Simulation summary

K2VSi2O7 in C2/c by PBE+U -> magnetic moment 0.08 μB/atom
CsF in F4̄3m by r²SCAN -> polycrystalline transverse sound velocity 0.735 km/s, Debye temperature from elastic wave velocities 75.78 K; vs measured: CsF (Fm-3m): Debye temperature 245 K (from measurements near half the Debye temperature)
YGa₂AlN₄ in Pm, -2.4% biaxial strain in the (001) plane by PET-OMat-S (machine-learned potential) -> total energy per atom referenced to zero strain 11.83 meV per atom, average in-plane stress (tensile positive) -6.106 GPa
Sn₃Se₂Te in P3̄m1, -0.75% biaxial strain in the (0001) plane by PBE -> total energy per atom referenced to zero strain 0.732 meV per atom, average in-plane stress (tensile positive) -0.528 GPa
Nb2VCN2 in I4mm by r²SCAN -> mean atomic volume 10.5 Å3/atom
Fe₁₃Mn₃ in P4/mmm by MEAM (force field) -> Voigt–Reuss–Hill shear modulus 82.29 GPa, modulus of elasticity (Hill average) 211.7 GPa, second-order elastic constant C11 233.7 GPa, second-order elastic constant C12 129.7 GPa, second-order elastic constant C13 133.0 GPa, second-order elastic constant C33 229.8 GPa
orthorhombic tridymite (SiO₂) in C222₁, -1.5% uniaxial strain along [010] by PBE (remark: doubtful) -> directional harmonic mean hole mass ⟨1/mh*⟩⁻¹ 2.250 m0
Pt₂CuAl in P4/mmm, -1.5% uniaxial strain along [110] by MACE-MPA-0 (machine-learned potential) -> mean atomic volume 14.0 Å3/atom
ordered AlP₀.₇₅As₀.₂₅ in Amm2, +2.4% uniaxial strain along [010] by GW (G₀W₀@PBE) -> calculated Eg (direct) 2.014 eV
Bi2Te3, sheet by HSE06@PBE -> EA 4.13 eV
AlPb in C2/m by PBE+D3 -> density of states within about 0.2 eV of the Fermi energy 0.439 states/eV per atom, mean carrier speed at the Fermi energy 11.19 10⁵ m/s
NbP in P-6m2 by PBE (remark: without LO-TO splitting) -> highest phonon wavenumber at q = 0 (without LO–TO splitting) 359 1/cm; vs measured: NbP (I41md): highest zone-centre phonon 391 cm⁻¹ (single crystal, Raman at room temperature)
β-MgCl2 in P-3m1, +1.5% biaxial strain in the (0001) plane by rVV10 -> mean atomic volume 22.8 Å3/atom; vs measured: unstrained MgCl2 (P-3m1): volume 22.68 Å³/atom (diffraction)
ordered PbHf₀.₅Ti₀.₅O₃ in Fm3̄m by HSE03 -> calculated band-gap energy 3.72 eV
Sn₂GeC₅ in P3m1 by PBEsol -> density of states within about 0.4 eV of the Fermi energy 0.153 states/eV per atom
SnSe₂, freestanding sheet, +2.4% uniaxial strain in its plane, at right angles to a shortest lattice vector by PBE -> EA 5.37 eV